{"compound": "In₃Ga₂AlN₆ (indium gallium aluminum nitride)", "space_group": "Cm", "method": "HSE03", "calculated smallest direct gap [eV]": 1.601}
{"compound": "Hg3ZnTe4", "space_group": "P-4m2", "system": "+1.2% biaxial strain in the (001) plane", "method": "DFT-HSE06", "calculated smallest direct gap [eV]": 0.259}
{"compound": "ordered In₀.₇₅Ga₀.₂₅Te₀.₅Se₀.₅", "space_group": "P3m1", "system": "biaxial ε_∥ = +0.5%, (0001) plane", "method": "HSE06@PBE", "calculated smallest direct gap [eV]": 0.689}
{"compound": "HgB2TiO6", "space_group": "R-3", "system": "-1.5% biaxial strain in the (0001) plane", "method": "SCAN", "calculated smallest direct gap [eV]": 2.866}
{"compound": "ordered Ge₀.₁Si₀.₉", "space_group": "I4̄", "method": "DFT (LDA)", "calculated smallest direct gap [eV]": 1.156}
{"compound": "rock-salt NaF", "space_group": "Fm3̄m", "method": "GW (G0W0 from LDA)", "calculated smallest direct gap [eV]": 10.67, "lab value": "band gap 11.5 eV (approximate)"}
{"compound": "BiSb3SeTe5", "space_group": "Cm", "system": "-2% biaxial strain in the (001) plane", "method": "r2SCAN+rVV10", "calculated smallest direct gap [eV]": 0.390}
{"compound": "BN", "space_group": "Fmm2", "system": "+1.5% (010) biaxial strain, out-of-plane dimension fixed", "method": "GW (G0W0 from PBE)", "calculated smallest direct gap [eV]": 6.061, "lab value": "BN (hexagonal layered, P63/mmc): smallest direct gap 6.36 eV (film, 300 K, photocurrent excitation spectroscopy)"}
{"compound": "YSc2InN4", "space_group": "P2/m", "system": "+1.2% biaxial strain in the (001) plane", "method": "DFT-HSE06", "calculated smallest direct gap [eV]": 1.859}
{"compound": "ZnSnO3", "space_group": "Cm", "method": "DFT-PBEsol", "calculated smallest direct gap [eV]": 0.492, "lab value": "ZnSnO3 (R-3): optical gap 3.7 eV (at an unstated temperature, by optical absorption)"}
{"compound": "Ga₂AlAs₃ (gallium aluminum arsenide)", "space_group": "P3m1", "system": "P3m1-type order, 33% pairs of dissimilar atoms", "method": "HSE06@PBE", "calculated smallest direct gap [eV]": 1.157}
{"compound": "SiZrO₄", "space_group": "I4̄m2", "system": "-3.6% (001) biaxial strain, out-of-plane dimension fixed", "method": "GLLB-SC", "calculated smallest direct gap [eV]": 6.040}